DFT results

HSE12s run on Al2SrS2Se2 (#66) finished: polycrystalline shear wave velocity = 2.538 km/s, Debye characteristic temperature from elastic data = 285.5 K
vdW-DF2 run on CdIn2F4 (#139) finished: electron band mass = 0.39 m₀
r2SCAN run on Cd2CaO3 (#164) finished: volume per atom = 13 Å^3/atom
B3LYP run on BiOsBa2O6 (#148), +1.5% strain applied along the [1-100] axis (remark: not the ground state) finished: magnetic moment per atom = 0.3 μ_B/atom
CAM-B3LYP run on InGa3N4 (P-43m), +2% uniaxial strain along [110], other dimensions held finished: calculated min. direct gap = 4.856 eV [experimental value: In0.25Ga0.75N (alloy, wurtzite, P63mc): band gap 2.71 eV (film, spectroscopic ellipsometry)]
r2SCAN run on AlHg2LiSe4 (#82), +3% biaxial strain parallel to (110) finished: lattice parameter c = 12.27 Å, ρ = 5.780 g/cm3, mean nearest-neighbour distance = 2.506 Å, shortest center-to-vertex distance in the Se coordination polyhedron = 2.410 Å, maximum distance from Se to its first-shell neighbors = 2.736 Å, perpendicular strain ε_⊥ along the (110) normal = -2.115 %
r2SCAN run on PtNb2Ta2 (#8), +2.4% strain applied along the [010] axis finished: wavenumber of the lowest-lying optical phonon at the Brillouin zone centre (negative if imaginary) = 95.37 cm^-1
r2SCAN run on Ga2Ta3B2 (#71) (remark: doubtful) finished: mean separation ⟨d⟩ between gallium and its 2 closest neighbors = 2.149 Å
PET-MAD-S 1.6 (machine-learned potential) run on ZnCd4MgSe6 (#156) finished: wavenumber of the lowest-lying optical phonon at the Brillouin zone centre (negative if imaginary) = 24.20 cm^-1, Tr(κ_L)/3 at 300 K = 4.732 W/(m·K), κ_lat ⊥ c at 300 K = 4.922 W/(m·K), c-axis component of the lattice thermal conductivity tensor at 300 K = 4.351 W/(m·K), directionally averaged lattice thermal conductivity at 300 K without isotope scattering = 4.853 W/(m·K)
r2SCAN run on Ag2RbFrTeSe (#12) finished: ρ = 5.912 g/cm3, mean nearest-neighbour distance = 3.019 Å, lattice constant a = 22.88 Å, length of lattice vector b = 4.710 Å, lattice parameter c = 8.152 Å, β (conventional cell) = 110.9 °
PBEsol run on Ag2SiTe3 (#44) (remark: without LO-TO splitting) finished: highest phonon wavenumber at q = 0 (without LO–TO splitting) = 350 cm^-1
PBEsol run on MgLaAg2 (R-3m) finished: DOS within ~0.2 eV of E_F = 0.775 states/eV per atom, mean Fermi speed = 4.559 10⁵ m/s
PBEsol run on SrMg2O3 (#164) finished: volume per atom = 12 Å^3/atom
LDA run on Au2InGaTe4 (I-42m) finished: calculated VBM–CBM gap = 0.0 eV
LDA run on Mg2Zn3S4Te (R3m), +0.75% biaxial strain in the (0001) plane finished: volume per atom = 22 Å^3/atom
PBEsol run on Pb3SnC2Ge2 (#25), -1.6% biaxial strain parallel to (001) finished: wavenumber of the lowest-lying optical phonon at the Brillouin zone centre (negative if imaginary) = 21.35 cm^-1
r²SCAN+rVV10 run on Sr2SBr2 (#166) finished: calculated min. direct gap = 4.439 eV
r2SCAN run on AlRh3 (#127), fixed Pd3Al cell finished: basal-plane resistivity due to electron-phonon scattering at 300 K = 26.44 micro-ohm cm, c-axis resistivity due to electron-phonon scattering at 300 K = 17.56 micro-ohm cm, electron-phonon coupling constant λ = 0.396, mean free path of electrons at 300 K = 4.770 nm
r2SCAN run on AcCsTeSe (#160), -0.5% strain applied along the [11-20] axis finished: mean transverse strain ε_trans = 0.135 %
PET-OMat-S (machine-learned potential) run on TiMo (#221) finished: volume per atom = 16 Å^3/atom
r2SCAN run on AlLuK2O4 (#10) finished: static dielectric constant κ = 28
PBEsol run on WTi (P42/mmc) finished: DOS within ~0.2 eV of E_F = 1.076 states/eV per atom
PET-MAD-S 1.6 (machine-learned potential) run on Al2Ga2PbBaSe8 (#89) finished: volume per atom = 28 Å^3/atom
PBEsol run on Fr2CsK3Br6 (C2/m) finished: one-third of the trace of the high-frequency dielectric tensor = 2.711, n_avg (long-wavelength limit, mean over directions) = 1.647
rev-vdW-DF2 run on Ru3W (#123) finished: DOS within ~0.2 eV of E_F = 0.995 states/eV per atom, modulus of rigidity (Hill average) = 158.7 GPa, E_Hill = 408.4 GPa, Hill-averaged Poisson ratio = 0.287, aggregate compressional wave velocity V_P = 6.112 km/s, polycrystalline shear wave velocity = 3.343 km/s
MS-B86bl run on potassium nitrate (#155) finished: E_form = -0.9 eV/atom [experimental value: KNO3 (niter, Pnma): formation enthalpy -117.76 kcal/mol (298 K)]
PBEsol run on Al2KF7 (#65) (remark: without LO-TO splitting) finished: highest phonon wavenumber at q = 0 (without LO–TO splitting) = 611 cm^-1
SevenNet-l3i5+D3(BJ) (machine-learned potential) run on NbRhSi (F-43m) finished: wavenumber of the lowest-lying optical phonon at the Brillouin zone centre (negative if imaginary) = 222.9 cm^-1
PBEsol run on Co5Ta (#65) finished: magnetic moment per atom = 0.8 μ_B/atom
HISS run on HgCdBeTe3 (#8) finished: calculated VBM–CBM gap = 1.8 eV
LDA run on GeSi (#139) finished: DOS within ~0.4 eV of E_F = 0.457 states/eV per atom
optB88-vdW run on WZrS3Se (#156) finished: bulk modulus K = 43 GPa